Calculated properties

CuAl3 (C2/m) by HSE06 → mean atomic volume 15.1 Å³/atom
Mo2TaVC4 (R-3m, No. 166), using the Ti2TaVC4 cell parameters by PBEsol → DOS near EF (about ±0.2 eV) 0.511 states/eV per atom
FrBrCl (C2/m, No. 12) by MS2 → me* 1.32 m_0
ordered Fe3Sn0.5Ge0.5 (P4/mmm, No. 123), using the Fe6AlGe cell parameters by HSE06 (remark: without LO-TO splitting) → maximum zone-center phonon frequency (no LO-TO splitting) 314 cm⁻¹
Hf2Sn (I4/mmm, No. 139), using the Ti2Sn cell parameters by HSE06 → DOS near EF (about ±0.2 eV) 0.295 states/eV per atom, average Fermi velocity 4.153 10⁵ m/s
V4Ni (C2/m), -1.5% biaxial strain in the (001) plane by r2SCAN+rVV10 → DOS near EF (about ±0.2 eV) 1.135 states/eV per atom, E_strained − E_unstrained 5.207 meV/atom, mean in-plane stress (negative in compression) -4.114 GPa
CuAuSn (F-43m, No. 216) by PBEsol (remark: without LO-TO splitting) → maximum zone-center phonon frequency (no LO-TO splitting) 189 cm⁻¹
Pd7Hg (Fm-3m, No. 225) by PBEsol → calculated Eg 0.00 eV
Zr2TiPd2In3 (Amm2, No. 38) by r2SCAN → DOS near EF (about ±0.2 eV) 0.525 states/eV per atom, spin polarisation of the electronic states near the Fermi level 10.91 %, highest spin magnetic moment among all atomic sites 0.591 μ_B
orthorhombic Sb2Se3 (Pnma), -1% uniaxial strain along [001] by r2SCAN+D3(BJ) (remark: without LO-TO splitting) → maximum zone-center phonon frequency (no LO-TO splitting) 231 cm⁻¹; vs experimental value: unstrained Sb2Se3 (orthorhombic Pbnm, Pnma): highest zone-centre phonon 213.3 cm⁻¹ (single crystal, Raman spectroscopy)
Pd2Cu3In3 (P-62m) by r2SCAN (remark: without LO-TO splitting) → maximum zone-center phonon frequency (no LO-TO splitting) 195 cm⁻¹
Sc4Zn3Al (R-3m, No. 166) by PBEsol → E_form -0.41 eV atom⁻¹
Ba2GaVO6 (Fm-3m, No. 225), using the Ba2GaTaO6 cell parameters by HSE06 → calculated min. direct gap 2.749 eV
Si4GeC3 (P-43m, No. 215), ε_biax = +1.6% in the (001) plane by optB88-vdW → DOS near EF (about ±0.2 eV) 0.102 states/eV per atom, E_strained − E_unstrained 6.114 meV/atom, mean in-plane stress (negative in compression) 4.667 GPa
InAl3P3N (P3m1) by GFN1-xTB (tight binding) (remark: without LO-TO splitting) → maximum zone-center phonon frequency (no LO-TO splitting) 504 cm⁻¹
delafossite CuAlO2 (R-3m), -1% uniaxial strain along [0001] by r2SCAN → mean atomic volume 9.8 Å³/atom; vs experimental value: unstrained CuAlO2 (R-3m): volume 10.04 Å³/atom (diffraction)
ordered ZrIn0.5Al0.5 (P4/mmm, No. 123) by PBEsol → directionally averaged resistivity–mean free path product 11.39 10⁻¹⁶ Ω m², bulk resistivity × MFP, basal plane 8.745 10⁻¹⁶ Ω m², ρλ along the c-axis 28.91 10⁻¹⁶ Ω m², Poisson's ratio from the Hill-averaged bulk and shear moduli 0.278, speed of sound (longitudinal, polycrystalline) 5.190 km/s, polycrystalline transverse sound velocity 2.877 km/s
Ba4PN (P2/m, No. 10) by MACE-MPA-0 (machine-learned potential) → E_form -0.58 eV atom⁻¹
Sr2SbH (P4/nmm, No. 129) by HSE06 → calculated min. direct gap 1.749 eV
Cd3BeS3Te (R3m, No. 160) by PET-OMAD-S (machine-learned potential) (remark: without LO-TO splitting) → maximum zone-center phonon frequency (no LO-TO splitting) 465 cm⁻¹
InGeTe2 (R-3m, No. 166), ε_biax = -1.5% in the (0001) plane by rev-vdW-DF2 → DOS near EF (about ±0.2 eV) 0.436 states/eV per atom, average Fermi velocity 7.020 10⁵ m/s, mean in-plane stress (negative in compression) -0.941 GPa
SnGe3S2Se2 (R3m), at 6 GPa by r2SCAN → mean atomic volume 20.6 Å³/atom
AcKSe2 (R-3m, No. 166), -3% biaxial (0001) strain at constant perpendicular cell length by r2SCAN → E_strained − E_unstrained 18.19 meV/atom, mean in-plane stress (negative in compression) -2.972 GPa
RbMgSb (P4/nmm, No. 129), at a pressure of 1.5 GPa by PBEsol (remark: doubtful) → εs 11.5
ordered Cd0.5Hg0.5S0.75Te0.25 (Pc, No. 7) by r2SCAN → theoretical density 6.328 g cm⁻³, mean distance to the closest neighbouring atom 2.585 Å, a-axis lattice constant 7.018 Å, length of lattice vector b 7.416 Å, unit-cell edge length c 11.07 Å, angle between the a and c axes of the conventional cell 129.3 degrees
BaInZn2Ge (Imm2, No. 44) by OFR2 → DOS near EF (about ±0.2 eV) 0.260 states/eV per atom
MgZn4Se2Te3 (I-4m2), +1.2% uniaxial strain along [001] by HISS+SOC → calculated min. direct gap 2.101 eV
K2PtSb2 (Cmcm, No. 63) by PBEsol (remark: doubtful: the gap is so narrow that the bands may be crossed or inverted) → calculated min. direct gap 0.036 eV
anhydrite II (calcium sulphate) by LC-ωPBE → calculated min. direct gap 14.39 eV
Hf2RhCu3 (P4mm, No. 99), at a pressure of 4 GPa by PET-OMat-S (machine-learned potential) → lowest zone-center optical phonon frequency (negative if imaginary) 76.61 cm⁻¹
TiTaNiAu (P4mm) by LDA → E_form -0.34 eV atom⁻¹
ZnCd3Se2Te2 (Cmm2) by PBEsol (remark: without LO-TO splitting) → maximum zone-center phonon frequency (no LO-TO splitting) 186 cm⁻¹